First-principles data

Compound & Symmetry & System & Functional & Remark & Highest zone-center phonon [cm-1] & experiment \\
\hline
Cs1 F6 I1 & R$\bar{3}$m & - & SevenNet-0 (machine-learned potential) & without LO-TO splitting & 571 & - \\
Nb$_4$Co intermetallic & Fmmm & - & DFT (r2SCAN) & without LO-TO splitting & 238 & - \\
TaCr2 & Fd-3m & +2.25% biaxial strain in the (111) plane & hybrid DFT (HSE06) & without LO-TO splitting & 399 & - \\
C & R$\bar{3}$m & sheared by +3.6% between the [1$\bar{1}$00] and [0001] axes & GFN1-xTB (tight binding) & doubtful: the k-mesh, or the interpolation on it, may be too coarse; without LO-TO splitting & 1516 & unstrained C (diamond, Fd-3m): highest zone-centre phonon = 1332 cm⁻¹ (single crystal, Raman) \\
C1 Si3 Sn4 & P3m1 & +1.5% isotropic strain within the (0001) plane & MACE-MPA-0 (machine-learned potential) & without LO-TO splitting & 449 & - \\
InS & P63/mmc & - & r²SCAN+D3(BJ) & without LO-TO splitting & 296 & InS (Pnnm): highest zone-centre phonon = 317.6 cm⁻¹ (single crystal, 300 K, Raman scattering) \\
W2N3 & P63/mmc & - & rVV10 & without LO-TO splitting & 673 & - \\
As4 Ga5 Sb1 & Imm2 & - & DFT (r2SCAN) & without LO-TO splitting & 264 & - \\
S1 Te1 Zn2 & P3m1 & (11$\bar{2}$0) biaxial strain, ε$_∥$ = +2.4%, ε$_⊥$ = 0 & Stillinger-Weber (force field) & without LO-TO splitting & 408 & - \\
Cr3Si & Pm-3n & -1% biaxial strain in the (111) plane & DFT-PBEsol & without LO-TO splitting & 437 & - \\
indium gallium aluminum oxide InGa$_2$AlO$_6$ & R$\bar{3}$ & - & DFT-PBEsol & without LO-TO splitting & 676 & - \\
HfTaAl$_2$ intermetallic & Cmmm & - & DFT-PBEsol & without LO-TO splitting & 323 & - \\